{"formula": "V4AuSiC2", "sg": "P-6m2, No. 187", "xc": "HISS", "calculated band gap [eV]": 0.00}
{"formula": "Na2In2SiGe3O12", "sg": "P1, No. 1", "xc": "HLE16", "mean electronic relative permittivity": 2.821, "long-wavelength refractive index (mean over directions)": 1.680}
{"formula": "TaReS3Te", "sg": "P3m1", "xc": "HSE06+D3(BJ)", "density of states within about 0.2 eV of the Fermi level [states/eV per atom]": 0.329, "spin polarisation near the Fermi level [%]": -40.69, "shear modulus (Hill average) [GPa]": 25.86, "Young's modulus (Hill average) [GPa]": 68.91, "elastic constant C11 [GPa]": 136.6, "elastic constant C12 [GPa]": 95.01}
{"formula": "barium disulfide", "sg": "Immm, No. 71", "case": "under biaxial strain of +1.2% in the (010) plane", "observed": "unstrained BaS2 (C2/c): volume = 29.04 Å³/atom (diffraction)", "xc": "r2SCAN", "volume [Å³/atom]": 31.1}
{"formula": "MnNi5", "sg": "Cmmm, No. 65", "case": "cell parameters taken from TaNi5", "xc": "r2SCAN", "density of states within about 0.2 eV of the Fermi level [states/eV per atom]": 0.718, "spin polarisation near the Fermi level [%]": -55.01, "largest spin moment on one atom [μB]": 3.711}
{"formula": "Na2LiSb", "sg": "F-43m", "xc": "MACE-MPA-0+D3(BJ) (machine-learned potential)", "shear modulus (Hill average) [GPa]": 21.23, "Young's modulus (Hill average) [GPa]": 53.03, "elastic constant C11 [GPa]": 54.10, "elastic constant C12 [GPa]": 25.75, "elastic constant C44 [GPa]": 27.83, "Poisson's ratio (Hill average)": 0.249}
{"formula": "MgTe", "sg": "Fm-3m", "observed": "MgTe (P63mc): volume = 32.42 Å³/atom (diffraction)", "xc": "WC", "volume [Å³/atom]": 26.3}
{"formula": "Pd3PtAl8", "sg": "Pm-3m", "xc": "SCAN+rVV10", "volume [Å³/atom]": 16.7}
{"formula": "Al7AsSb6", "sg": "R3m", "xc": "PET-MAD-S 1.6 (machine-learned potential)", "volume [Å³/atom]": 28.6}
{"formula": "Ba2LaTaO6", "sg": "C2/m, No. 12", "case": "under biaxial strain of -2% in the (001) plane", "xc": "PBEsol", "energy relative to the unstrained cell [meV/atom]": 6.986, "mean in-plane stress, positive in tension [GPa]": -3.582}
{"formula": "LaZrAs", "sg": "P4/nmm", "xc": "SCAN", "formation energy [eV/atom]": -1.10}
{"formula": "MoTaAlC", "sg": "P-6m2", "xc": "SCAN+rVV10", "density of states within about 0.2 eV of the Fermi level [states/eV per atom]": 0.404}